Simulation summary

Formula & Space group & Case & Functional & Remark & Result & lab value \\
\hline
ordered MgSe0.5Te0.5 & R3m, no. 160 & - & DFT-r2SCAN & without LO-TO splitting & ω_max(Γ) 303 cm⁻¹ & - \\
WNi6In & P4/mmm, no. 123 & - & PET-OMat-S (machine-learned potential) & - & ΔEf -0.09 eV atom⁻¹ & - \\
K2NaLiSSe & Pmm2 & +1% biaxial strain in the (100) plane & r2SCAN+D3(BJ) & - & mean atomic volume 24.9 Å³/atom & - \\
GaNbO4 & F-43m, no. 216 & - & DFT-HSE06 & - & effective mass of electrons 0.77 m₀ & - \\
Zn2InAl2 & I4/mmm, no. 139 & - & PET-MAD-S 1.6 (machine-learned potential) & - & C44 13.73 GPa; νH 0.373; aggregate compressional wave velocity VP 3.998 km/s; shear sound speed (polycrystalline) 1.797 km/s; θD from the mean sound velocity 228.7 K & - \\
BCl3 & P63/m & at 4 GPa & HSE06+D3 & - & mean atomic volume 20.8 Å³/atom & BCl3 (P63/m) at ambient pressure: volume 26.21 Å³/atom (diffraction) \\
Cu2HgBrCl2I & P1, no. 1 & +0.8% biaxial strain in the (001) plane & DFT-HSE06 & - & wavenumber of the lowest-lying optical phonon at the Brillouin zone centre (negative if imaginary) 32.01 cm⁻¹ & - \\
Hf3NbC2N2 & Cmmm, no. 65 & - & PBEsol+DMFT & - & maximum PM-phase persistent d-shell moment 0.115 Bohr magnetons; largest instantaneous d-shell magnetic moment 1.640 Bohr magnetons; quasiparticle mass enhancement factor m*/mb 1.059 & - \\
MgZnGe2As4 & I-4, no. 82 & - & DFT-PBEsol & - & hole conductivity effective mass (directional harmonic mean) 0.070 m₀; VRH shear modulus G 30.72 GPa; Young's modulus (Voigt–Reuss–Hill average) 79.10 GPa; C11 90.72 GPa; C12 47.50 GPa & - \\
Ga4SnSb2Te & I-42m, no. 121 & - & PET-OMat-S (machine-learned potential) & without LO-TO splitting & ω_max(Γ) 222 cm⁻¹ & - \\
Ti2CuAg3 & P-6m2, no. 187 & - & SevenNet-l3i5 (machine-learned potential) & - & mean atomic volume 16.4 Å³/atom & - \\
ReSSe & P3m1, no. 156 & - & DFT-r2SCAN & - & density of states within about 0.4 eV of the Fermi energy 0.843 states/eV per atom & - \\
YCuSe2 & P2/m, no. 10 & - & DFT-r2SCAN & - & crystal density 5.575 g/cm^3; mean nearest-neighbour (NN) spacing 2.556 Å; unit-cell parameter a 6.447 Å; length of lattice vector b 4.070 Å; c 7.048 Å; conventional unit cell angle β 91.17 deg & YCuSe2 (trigonal, P-3): density 5.57 g/cm³ (X-ray) \\
baddeleyite-type NbNO & P21/c & +1% biaxial strain in the (010) plane & DFT-r2SCAN & - & mean atomic volume 10.9 Å³/atom & unstrained NbNO (P21/c): volume 10.65 Å³/atom (diffraction) \\
ordered Ba0.5Ca0.5N6 & Pm, no. 6 & - & DFT-PBEsol & - & static dielectric constant ε0 8.9 & - \\
wurtzite GaP & P63mc & - & DFT-HSE06 & doubtful: it includes the strain energy of another functional's geometry & energy relative to zinc blende 9.47 meV atom⁻¹ & - \\
Li3NbO4 & I4/mmm, no. 139 & - & DFT-r2SCAN & - & wavenumber of the lowest-lying optical phonon at the Brillouin zone centre (negative if imaginary) -149.7 cm⁻¹; average ε∞ 4.509; isotropically averaged refractive index n(λ → ∞) 2.123 & - \\
Ta2TiCo9 & P-3m1 & -3% biaxial strain in the (0001) plane & r2SCAN+SOC & - & density of states within about 0.4 eV of the Fermi energy 0.848 states/eV per atom; E_strain 41.61 meV atom⁻¹; average in-plane stress (tensile positive) -20.61 GPa & - \\
Cu2GeTe3 & Imm2, no. 44 & +2% biaxial strain in the (010) plane & DFT-PBEsol & - & wavenumber of the lowest-lying optical phonon at the Brillouin zone centre (negative if imaginary) 48.49 cm⁻¹ & - \\
LaCo2B2 & I4/mmm, no. 139 & -3% biaxial strain in the (001) plane & DFT-r2SCAN & - & resistivity ρ at 300 K 20.7 μΩ cm & unstrained LaCo2B2 (I4/mmm): resistivity 70 μΩ cm (polycrystal, 300 K, DC four-probe) \\
ZrAu2 & I4/mmm & - & MACE-MPA-0 (machine-learned potential) & without LO-TO splitting & ω_max(Γ) 163 cm⁻¹ & - \\
SrLaZn2Sb2 & P-3m1, no. 164 & - & DFT (LDA) & - & density of states within about 0.2 eV of the Fermi energy 0.524 states/eV per atom & - \\
Mn2Co & P-3m1, no. 164 & - & DFT-r2SCAN & - & density of states within about 0.2 eV of the Fermi energy 0.958 states/eV per atom; DOS spin polarization near EF 20.35 %; maximum atom-resolved spin moment 3.773 Bohr magnetons & - \\
K6Au4BrCl & I4/mmm & - & r2SCAN+SOC & - & hole conductivity effective mass (directional harmonic mean) 0.243 m₀ & - \\
SrRuZnH6 & R3m, no. 160 & - & PET-OMat-S+D3(BJ) (machine-learned potential) & without LO-TO splitting & ω_max(Γ) 1888 cm⁻¹ & - \\
CdAlAsS & R3m, no. 160 & - & MACE-MPA-0+D3(BJ) (machine-learned potential) & - & mean atomic volume 23.8 Å³/atom & - \\
NaGaIn2Br6 & R-3, no. 148 & on the lattice of NaGaIn2Cl6 & DFT (LDA) & - & calculated smallest direct gap 1.980 eV & - \\
Mg3Sc3Pt2 & P-62m & - & DFT-PBEsol & - & VRH shear modulus G 27.30 GPa; Young's modulus (Voigt–Reuss–Hill average) 73.87 GPa; C11 125.8 GPa; C12 67.55 GPa; C13 68.40 GPa; C33 99.74 GPa & - \\
W4MoC5 & Amm2 & - & DFT-PBEsol & - & θD from the mean sound velocity 677.9 K & - \\
K2LaYO4 & P2/m, no. 10 & +3.38% shear strain between [010] and [001] & r2SCAN+D3(BJ) & without LO-TO splitting & ω_max(Γ) 493 cm⁻¹ & - \\
Pd4Cu3 & R3, no. 146 & - & SevenNet-0 (machine-learned potential) & - & mean atomic volume 14.0 Å³/atom & - \\
BaGaH5 & F-43m & - & PBEsol+D3 & - & ΔEf -0.44 eV atom⁻¹ & - \\